Simulation summary

formula; space group; case; experiment; method; remark; result
CdLi2Se3SnTe; Cm; -; -; TASK; doubtful; orientationally averaged effective hole mass (harmonic average) 0.605 m_0
beta-GaSe; P63/mmc; at 0.5 GPa; GaSe (P63/mmc) at ambient pressure: volume 24.13 Å³/atom (diffraction); PBEsol+D3(BJ); -; volume 22.9 A^3/atom